Task: estimate the PBE+D3 result for Na3HI2 (P4/mmm).
Answer: V/N 32 Å3/atom

Task: estimate the MACE-MPA-0 (machine-learned potential) result for Hf3Co3GeSi2 (#174).
Answer: formation enthalpy -0.8 eV per atom

Task: estimate the SCAN result for AuCu3-type LuGa3.
Answer: V/N 18 Å3/atom
As measured, it has a volume of 18.11 Å³/atom (diffraction).

Q: What does PBE+D3(BJ) give for NaKCl2 (#166)?
A: The V/N is 26 Å3/atom.